Simulation summary

According to r²SCAN+U, F4 Mn3 O2 (space group P42/mnm, #136) has a formation energy of -2.55 eV/atom.
According to strained cells' levels (r²SCAN, without spin-orbit coupling), Li3 P1 (space group P63/mmc, #194) has an electrons' deformation potential of 3.6 eV.
According to phonons alone in r²SCAN, at 300 K, B3 Rh7 (space group P63mc, #186) has a mean free path of electrons at 300 K in r2SCAN, with any correction for spin-orbit coupling of 1.4 nm and a phonon-limited resistivity at 300 K in r2SCAN, with any correction for spin-orbit coupling of 109.49 μΩ cm.
At the linear response in r²SCAN level, O1 Sc1 Zr3 (space group Pm-3m, #221) shows an electron-phonon coupling λ of 0.80.
At the perturbation theory (r²SCAN) level, Al1 Cu2 Ga1 Te4 (space group I-4, #82) (temperature: 900, bands: hse06, carriers: electrons, doping: 19) shows an electronic permittivity, as AMSET was given it of 10.0.
According to r²SCAN+rVV10, a (10-11) slab of Ga1 Hf2 N1 (space group P63/mmc, #194) has a work function of 3.98 eV.
According to r²SCAN, for the best-conducting or the mean polarisation, Cu3 Li2 (space group P-1, #2) has an energy of the lowest plasmon for the best-conducting or the mean polarisation of 8.46 eV.
At the r2SCAN level, LiNdSb2 (space group P4/nmm) shows a formation energy of -1.00 eV/atom.
At the r2SCAN level, a (1 0 5) slab of paraelectric PbBi2Nb2O9 (another cut) shows a surface energy of 0.95 J/m2.
At the r2SCAN level, Ge3 Hf2 Si1 (space group Pmma, #51) shows a formation energy of -0.49 eV/atom.
According to r2SCAN, a (1 3 1) slab of In1 Tl2 (space group Cmmm, #65) has a surface energy of 0.34 J/m2.
According to r2SCAN, cubic Laves phase ScIr2 has a resistivity times mean free path of 20.0 10⁻¹⁶ Ω m², a resistivity times mean free path, along the best axis of 20.0 10⁻¹⁶ Ω m², a resistivity times mean free path, along the worst axis of 20.0 10⁻¹⁶ Ω m² and a spin polarisation of the current, negative for the minority spin of 0.00 %.
At the HSE06+D3 level, AgMg2AlS4 (space group Pmn21) shows a formation energy of -1.25 eV/atom.
According to Eliashberg theory (on r²SCAN's linear response, with PBEsol's spin-orbit correction), V1 W1 (space group Cmmm, #65) has a product of λ and the phonons' mean square energy of 296 meV² and a logarithmic mean energy of the phonons that couple in r2SCAN, with any correction for spin-orbit coupling of 19.9 meV.
At the r²SCAN+rVV10 level, cubic ZnTe shows a lowest optical vibration at Γ of 181 cm⁻¹ and a highest vibration at Γ, with the longitudinal shift of 208 cm⁻¹.
According to r2SCAN, ScInSe2 (space group R-3m) has a volume of 25.5 Å³/atom.
According to r2SCAN, In1 La1 Pt1 (space group P-62m, #189) has a shear modulus of 31 GPa and a Young's modulus of 85 GPa.
At the Boltzmann equation in r²SCAN+D3 level, orthorhombic GeS (space group Pnma, #62) (temperature: 300) shows a mean lattice thermal conductivity at 300 K by the Boltzmann equation in r2SCAN of 5.58 W/(m K), a lattice thermal conductivity in its worst direction at 300 K by the Boltzmann equation in r2SCAN of 1.97 W/(m K), a ratio of the best direction's lattice thermal conductivity to the worst's at 300 K by the Boltzmann equation in r2SCAN of 5.29, a mean width of the phonons, as a share of their frequency, at 300 K by the Boltzmann equation in r2SCAN of 1.25 % and a share of the lattice thermal conductivity that is tunnelling between modes at 300 K by the Boltzmann equation in r2SCAN of 1.88 %. In experiments on GeS (Pnma), the thermal conductivity is 2 W/(m K) (single crystal, 298 K, approximate).
At the r2SCAN level, Ca1 O6 Pb1 Ti2 (space group Pmc21, #26) shows a formation energy of -2.97 eV/atom.
At the r2SCAN level, Ge1 La2 Pt1 (space group P21/m, #11) shows a density of 8.46 g/cm³, an energy above competing phases of 36 meV/atom, a cohesive energy of 5.45 eV/atom and a states at Fermi level of 0.30 per eV per atom.
At the r²SCAN+rVV10 level, Na2 Se2 Zn1 (space group Ibam, #72) shows a bulk modulus of 32 GPa.
At the r²SCAN+rVV10 level, chalcopyrite ZnSiP2 (space group I-42d) shows a calculated band gap of 1.50 eV. When it is measured, the band gap is 2.13 eV (77 K, pseudodirect, possibly indirect or defect-related; E perpendicular to c, absorption).
At the HSE06 level, In3 Rb1 S5 (space group P2/m, #10) shows a calculated least direct gap of 2.15 eV, a calculated band gap with spin-orbit coupling of 2.15 eV, a density of 4.32 g/cm³ and an energy above competing phases of 2 meV/atom.
At the r2SCAN level, Al1 In1 Sb2 (space group P-4m2, #115) shows a density of 4.98 g/cm³, an energy above competing phases of 9 meV/atom and a cohesive energy of 3.02 eV/atom.
At the spin-polarised G0W0 from r²SCAN+U level, ferberite (FeWO4) (space group P2/c) (start: r²SCAN+U) shows a margin from the conduction edge up to the lowest empty d level by G0W0 from r2SCAN+U of 0.00 eV.
At the r²SCAN+U level, KCrO2 (space group P63/mmc) shows a net magnetic moment of 0.00 μB/atom.
At the HSE06 level, Ba1 Ge1 Li2 Se4 (space group I-42m, #121) shows a calculated least direct gap of 2.30 eV and a calculated band gap with spin-orbit coupling of 2.29 eV. When it is measured, the band gap is 2.4 eV (tetragonal) and the band gap is 2.4 eV (powder).
At the r²SCAN+U level, Gd1 Mo4 Na5 O16 (space group I41/a, #88) (remark: the magnetic order is undecided) shows a net magnetic moment of 0.27 μB/atom.
At the r²SCAN+rVV10 with independent particles and HSE06's gap level, Ba1 Li2 Te2 (space group P-3m1, #164) shows a Abbe number of 10.5, a spread of the onset of absorption between polarisations of 0.08 eV, an electronic permittivity by independent particles of 5.15 and an absorption coefficient at 589 nm of 0.00 per μm.
At the r²SCAN, averaged at 300 K, over all directions level, YWN3 (space group C2/c) shows a mean hole mass of 1.14 mₑ.
At the r2SCAN level, Ga1 Nb1 Ni2 (space group P63/mmc, #194) shows a bulk modulus of 201 GPa.
According to r2SCAN, Al1 Ca2 Fe1 O3 P1 (space group P4/nmm, #129) has a density of 3.93 g/cm³, an energy above competing phases of -17 meV/atom and a cohesive energy of 5.56 eV/atom.